First-principles data

We ran optB86b-vdW on Sc3Co2Al4 in P-6 (no spin) (remark: doubtful: it includes the strain energy of another functional's geometry) and found that its energy relative to the ferromagnetic start is 9.06 meV per Co atom.

When In5GaSb5As in P3m1 is calculated with PBEsol, the volume is 32.6 Å³ per atom.

We ran PBEsol on NiPt2CoW2 in P4mm and found that its bulk modulus is 281 GPa.

We ran PET-OMat-S (machine-learned potential) on Ga4Al4Cr3 in Cm and found that its formation energy is -0.07 eV per atom.

We ran LDA on FeNi4 in I4/m and found that its density of states within about 0.2 eV of the Fermi level is 1.245 states/eV per atom, its spin polarisation near the Fermi level is -69.98 %, its shear modulus (Hill average) is 113.1 GPa, its Young's modulus (Hill average) is 294.8 GPa, its largest spin moment on one atom is 2.558 μB and its magnetocrystalline anisotropy (positive for an easy axis) is 0.010 meV/atom.

We ran r2SCAN+D4 on C5H8NO3PS in P2_1/c (pressure: 3 GPa) and found that its hole mass (harmonic mean over directions) is 3.629 m_e.

When RuSc2LiO6 in C2/m is calculated with SevenNet-l3i5 (machine-learned potential), the volume is 11.6 Å³ per atom.

When RbCoO6I in P312 is calculated with MACE-MPA-0 (machine-learned potential), the shear modulus (Hill average) is 20.86 GPa, the Young's modulus (Hill average) is 53.41 GPa, the elastic constant C11 is 136.5 GPa, the elastic constant C12 is 55.76 GPa, the elastic constant C13 is 17.43 GPa and the elastic constant C33 is 28.63 GPa.

When Nb5MgO12 in C2 is calculated with r²SCAN, the mean distance from the Nb site to its first shell of neighbours is 1.953 Å.

When AlYCl6 in C2 is calculated with HSE06+D3 (remark: doubtful), the hole mass (harmonic mean over directions) is 1.927 m_e.

We ran PET-OMat-S (machine-learned potential) on Ni2Ru6Sc3Hf in R3m and found that its elastic constant C44 is 64.36 GPa, its Poisson's ratio (Hill average) is 0.347, its longitudinal speed of sound in a polycrystal is 5.441 km/s, its transverse speed of sound in a polycrystal is 2.637 km/s and its elastic Debye temperature is 352.4 K.

We ran EAM (force field) on CuCo in C2 and found that its shear modulus (Hill average) is 61.54 GPa, its Young's modulus (Hill average) is 161.4 GPa, its Poisson's ratio (Hill average) is 0.311, its longitudinal speed of sound in a polycrystal is 5.025 km/s, its transverse speed of sound in a polycrystal is 2.631 km/s and its elastic Debye temperature is 388.9 K.

We ran LDA on cubic Pb2ScTaO6 in Fm-3m and found that its volume is 12.9 Å³ per atom.

When AuWZr2 in P4/mmm is calculated with vdW-DF3-opt2, the volume is 19.0 Å³ per atom.

We ran PBEsol on alpha-TeVO4 ((100) in-plane biaxial strain of +1.5%, no out-of-plane cell relaxation) and found that its net magnetic moment is 0.17 μB per atom.

When AlNiTcTi in F-43m (keeping the TiTcPtAl lattice) is calculated with PET-OMat-S (machine-learned potential), the bulk modulus is 130 GPa.

When CoPd7Si2 in I4/mmm is calculated with MS0, the largest spin moment on one atom is 2.481 μB.

When V4Pd3Pt in Fmm2 is calculated with PBEsol, the density of states within about 0.2 eV of the Fermi level is 1.173 states/eV per atom.

When ordered RbZn0.5Hg0.5F3 in Fm-3m is calculated with PBEsol (remark: doubtful), the hole mass (harmonic mean over directions) is 0.926 m_e.

We ran r²SCAN on Sn2In3PdAg2Cu4 in Pm (under uniaxial strain of +1% in the [001] direction) and found that its volume is 19.5 Å³ per atom.

We ran WC on Be2Ge2P3Bi in C2 (remark: doubtful: the gap is so narrow that the bands may be inverted) and found that its hole mass (harmonic mean over directions) is 0.181 m_e.

When SnMnCu2S4 in Aem2 is calculated with r²SCAN, the density of states within about 0.4 eV of the Fermi level is 0.227 states/eV per atom, the spin polarisation near the Fermi level is 6.94 % and the largest spin moment on one atom is 4.258 μB. Measurements on SnMnCu2S4 (I-42m) find an ordered moment of 4.28 μB (single crystal, for Mn, 2 K, single-crystal neutron diffraction).

When AlZnY2 in P4/mmm is calculated with PBEsol, the elastic Debye temperature is 335.5 K.

We ran r²SCAN on Ga4V8BC3 in R3m ((0001) biaxial strain, ε = +0.8%) and found that its strain normal to the (0001) plane is -0.536 %.